Computed values

We ran HSE06+D3 on CuAlTe2 [Pm] (at 1 GPa) (remark: doubtful) and found that its calculated VBM–CBM gap is 1.36 eV. In the lab, CuAlTe2 (I-42d) at ambient pressure shows a band gap of 2.06 eV.

When MgZnO2 [P3m1, #156] (1 + 1 superlattice) is calculated with PBEsol+D3(BJ), the calculated VBM–CBM gap is 1.75 eV. When Mg0.5Zn0.5O (alloy) is measured, the band gap is 4.5 eV (film, metastable solid solution).